DFT results

| Crystal | Symmetry | System | Functional | Remark | Result | measured |
|---|---|---|---|---|---|---|
| Sc2HfInC | P4/mmm | [110] axis strained by +1.5%, remaining dimensions unchanged | r²SCAN | - | mean nearest-neighbor separation 2.453 angstrom; shortest bond length from In to its first coordination sphere 3.198 angstrom; longest center-to-vertex distance in the In coordination polyhedron 3.246 angstrom | - |
| BeCd2Te3 | P3m1 | +2.4% equibiaxial strain in (0001), other strain components zero | r²SCAN | - | computed direct gap E_g,dir 1.467 eV | - |
| V6Nb | R-3 | on the lattice of Ta6Nb | r²SCAN | - | DOS near E_F (about ±0.2 eV) 1.819 states/eV per atom | - |
| Ba3SSe2 | C2/c | - | r²SCAN | - | directionally averaged hole effective mass (harmonic mean) 0.566 m0 | - |
| MgCd2S3 | I-4m2 | +1% [001] uniaxial strain | LDA | - | computed direct gap E_g,dir 1.585 eV | - |
| Na2HgSiS4 | I-42m | -3% [110] uniaxial strain | GGA-PBEsol | - | strain energy E_s 4.299 meV/atom; σ (uniaxial, tension positive) -1.919 GPa | - |
| Hf2MoSiC4 | P3m1 | - | HSE | - | c33 370.6 GPa; c44 8.45 GPa; ν_H 0.417 | - |
| RhCu2 | Immm | - | GGA-PBEsol | - | resistivity ρ at 300 K 8.9 μΩ cm | - |
| PtTe | R-3m | -2.4% uniaxial strain along [1-100] | r2SCAN+D3(BJ) | - | cell parameter a 3.897 angstrom; cell parameter along the c axis 20.35 angstrom; ρ_calc 11.80 g/cm3; mean nearest-neighbor separation 2.591 angstrom; shortest bond length from Pt to its first coordination sphere 2.591 angstrom; longest center-to-vertex distance in the Pt coordination polyhedron 2.724 angstrom | unstrained PtTe (R-3m): a = 3.953, c = 19.794 Å (single crystal, 200 K, single-crystal X-ray diffraction) |
| Ca3MgC8 | Immm | - | r²SCAN | - | ρ_calc 2.063 g/cm3; mean nearest-neighbor separation 1.641 angstrom; cell parameter a 5.937 angstrom; lattice constant b 6.258 angstrom; cell parameter along the c axis 10.43 angstrom; mean Mg–neighbor distance (2 nearest neighbors) 2.341 angstrom | - |
| LaPdMgGa2 | F222 | - | HSE | - | softest optical mode frequency at q = 0 (negative if unstable) 83.63 1/cm | - |
| TaSi | Pnma | +1% uniaxial strain along [001] | vdW-DF2 | - | volume per atom 16.3 Å³ per atom | - |
| Mg2Cd2Se3Te | Pm | - | GW (G₀W₀@r2SCAN) | - | computed direct gap E_g,dir 2.313 eV | - |
| FeBe3 | P4/mmm | -1.6% [110] uniaxial strain | GGA-PBEsol | not the ground state | net magnetic moment μ 0.00 μB/atom | - |
| Ba2CaSnSeS3 | Pm | - | r²SCAN | doubtful | directionally averaged hole effective mass (harmonic mean) 0.579 m0 | - |
| Mg3TaNb2N6 | C2/m | - | PET-OMat-S (machine-learned potential) | - | formation enthalpy -1.08 eV atom⁻¹ | - |
| SiBiTe3 | R-3 | - | r2SCAN+D3(BJ)-ATM | without LO-TO splitting | highest-frequency Γ mode without LO–TO splitting 495 1/cm | - |
| NiAu2In | P4/mmm | - | GGA-PBEsol | - | DOS near E_F (about ±0.2 eV) 0.569 states/eV per atom; average v_F 5.829 10⁵ m/s | - |
| 4H-zinc sulfide | - | +1.6% [0001] uniaxial strain | r²SCAN | - | average strain perpendicular to the loading direction -0.382 % | - |
| BeCuP | F-43m | - | GGA-PBEsol | - | c44 54.17 GPa; ν_H 0.332; longitudinal sound speed in the polycrystalline material 6.446 km/s; aggregate shear-wave velocity V_S 3.236 km/s; θ_D from elastic constants 466.9 K | - |
| SrMgAuSiGe | C222_1 | - | GGA-PBEsol | - | formation enthalpy -0.55 eV atom⁻¹ | - |
| Li2SrGeSe2S2 | Fmm2 | - | GGA-PBEsol | - | formation enthalpy -1.21 eV atom⁻¹ | - |
| Sn4PbSe5 | I4/m | external pressure of 2 GPa | MACE-MPA-0 (machine-learned potential) | - | volume per atom 27.1 Å³ per atom | - |
| YAlN2 | P3m1 | +1.5% [1-100] uniaxial strain | r²SCAN | - | cell parameter a 3.500 angstrom; cell parameter along the c axis 5.450 angstrom; ρ_calc 4.171 g/cm3; mean nearest-neighbor separation 1.977 angstrom; shortest bond length from Al to its first coordination sphere 1.849 angstrom; longest center-to-vertex distance in the Al coordination polyhedron 2.094 angstrom | - |
| KCdCl2Br | P4/mmm | - | PET-OMat-S (machine-learned potential) | - | volume per atom 30.8 Å³ per atom | - |
| Cs2TeI6 | Fm-3m | - | r²SCAN | - | formation enthalpy -1.11 eV atom⁻¹ | - |
| Cs2Mg2AsSb | P4mm | - | GGA-PBEsol | doubtful | ε_s 12.8 | - |
| Ag2In2SeSTe2 | P1 | - | HSE | - | formation enthalpy -0.47 eV atom⁻¹ | - |
| HfZrSb | C2/c | - | optB88-vdW | doubtful: it includes the strain energy of another functional's geometry | formation energy referenced to the I4/mmm phases of Zr2Sb and Hf2Sb -0.243 meV/atom | - |
| TiPtGe | P-6m2 | - | GGA-PBEsol | doubtful | average v_F 2.625 10⁵ m/s | - |
| Sr3BiO | Pm-3m | - | GGA-PBEsol | - | ν_H 0.267; longitudinal sound speed in the polycrystalline material 3.466 km/s; aggregate shear-wave velocity V_S 1.955 km/s; θ_D from elastic constants 216.1 K | - |
| BaPd2As2 | P4/mmm | - | rSCAN | - | volume per atom 22.4 Å³ per atom | - |